First-principles data

DFT (LDA) predicts that tetragonal HfZr2Zn3 in P4/mmm has a N(E) within ~0.4 eV of E_F of 0.509 states/eV per atom.

DFT (r2SCAN) gives Cr4AlN3 in P63/mmc a N(E) within ~0.4 eV of E_F of 0.428 states/eV per atom, an electron spin polarization in an energy window around E_F of 11.52 % and a maximum local spin moment of 2.837 μ_B.

DFT (r2SCAN) gives cubic Cu4MgCd3Bi4 in P-43m a N(E) within ~0.4 eV of E_F of 0.302 states/eV per atom.

DFT-PBEsol gives tetragonal Ti8Co7Ir in I4/mmm (pressurized to 8 GPa) a N(E) within ~0.4 eV of E_F of 1.101 states/eV per atom, an electron spin polarization in an energy window around E_F of 9.92 % and a maximum local spin moment of 0.962 μ_B.

AM05 predicts that orthorhombic Cu2CoGaSe4 in Fmm2 (++− spin pattern) has a N(E) within ~0.4 eV of E_F of 0.592 states/eV per atom, an electron spin polarization in an energy window around E_F of -3.91 %, a maximum local spin moment of 1.986 μ_B and an energy referenced to the solution from a parallel initial spin alignment of -15.29 meV per Co atom.

TM predicts that tetragonal HfCo8 in I4/mmm (non-spin-polarized) has a N(E) within ~0.4 eV of E_F of 2.020 states/eV per atom.

r2SCAN+rVV10 predicts that Hf2MoSnTe6S2 in P2/m has a N(E) within ~0.4 eV of E_F of 0.344 states/eV per atom, an electron spin polarization in an energy window around E_F of 24.03 % and a maximum local spin moment of 2.091 μ_B.

rMS-RPBEl gives Nb2Sn3Pb in Fdd2 a N(E) within ~0.4 eV of E_F of 0.532 states/eV per atom.

r2SCAN+D3(BJ) predicts that trigonal NbSeS in P-3m1 (ordering with P-3m1 symmetry, 25% of pairs unlike) has a N(E) within ~0.4 eV of E_F of 0.534 states/eV per atom.

r2SCAN+rVV10 predicts that ZrMo2SnSe8 in P2/m (at 4 GPa) has a N(E) within ~0.4 eV of E_F of 0.360 states/eV per atom.

Experimentally, PtMn (P4/mmm) has an ordered moment of 4.3 μB (powder, for Mn, 295 K, neutron diffraction). AM05 predicts that PtMn in P4/mmm (remark: doubtful: the run may have ended in a false, metastable or unconverged electronic or spin state) has a N(E) within ~0.4 eV of E_F of 0.644 states/eV per atom and a maximum local spin moment of 3.410 μ_B.

PBEsol+SOC gives tetragonal PuGe3 in P4/mmm a N(E) within ~0.4 eV of E_F of 1.060 states/eV per atom, a maximum local spin moment of 4.261 μ_B and a largest orbital moment magnitude on any atom of 1.785 μ_B.

Measurements on unstrained Y2Ru2O7 (cubic pyrochlore, Fd-3m) find an ordered moment of 1.36 μB (for Ru, neutron powder diffraction). mTASK gives cubic Y2Ru2O7 in Fd-3m (-1.5% [001] uniaxial strain) a N(E) within ~0.4 eV of E_F of 0.190 states/eV per atom, an electron spin polarization in an energy window around E_F of -99.03 % and a maximum local spin moment of 1.699 μ_B.

hybrid DFT (HSE06) predicts that tetragonal Mg4Ta2Pd3Pt3 in P4/mmm has a N(E) within ~0.4 eV of E_F of 0.346 states/eV per atom.

DFT (r2SCAN) predicts that orthorhombic Y2NiPdAs2 in Pmc21 (+0.8% [010] uniaxial strain) has a N(E) within ~0.4 eV of E_F of 0.355 states/eV per atom, an E_strain of 0.458 meV/atom and a uniaxial stress σ (positive in tension) of 1.009 GPa.

SCAN predicts that tetragonal Hf5Al3 in I4/mcm has a N(E) within ~0.4 eV of E_F of 0.973 states/eV per atom.